First-principles data

formula & space group & theory & volume [Å³/atom] & experiment \\
\hline
orthorhombic potassium dichloroargentate & Cmcm, orthorhombic & r²SCAN+rVV10 & 26.7 & - \\
CaIrP & Pmc21 & r2SCAN meta-GGA & 19.4 & - \\
CoPt6Al & P4/mmm & r2SCAN meta-GGA & 14.6 & - \\
rhombohedral ordered Hf$_{0.75}$Zr$_{2.25}$O & R32, rhombohedral & r2SCAN meta-GGA & 17.8 & - \\
CsYSnBr6 & P312 & r²SCAN+rVV10 & 41.0 & - \\
monoclinic Br$_8$ORu$_2$ & C2/m, monoclinic & r²SCAN+rVV10 & 27.0 & - \\
rhombohedral LaO$_3$Sb & R3m, rhombohedral & r2SCAN meta-GGA & 20.7 & - \\
tetragonal FeNi$_{12}$Sb$_3$ & P4/mmm, tetragonal & r2SCAN meta-GGA & 12.2 & - \\
monoclinic Bi$_5$P$_2$Sr$_{12}$ & C2/m, monoclinic & r²SCAN+rVV10 & 42.3 & - \\
monoclinic C$_3$H$_6$N$_8$O & P2$_1$/c, monoclinic & r²SCAN+rVV10 & 9.2 & volume = 9.62 Å³/atom (116 K, diffraction) \\
tetragonal potassium tetrafluoroargentate(III) & I4/mcm, tetragonal & r2SCAN meta-GGA & 16.4 & volume = 16.46 Å³/atom (diffraction) \\
cubic AsCoFe & F-43m, cubic & r2SCAN meta-GGA & 13.8 & - \\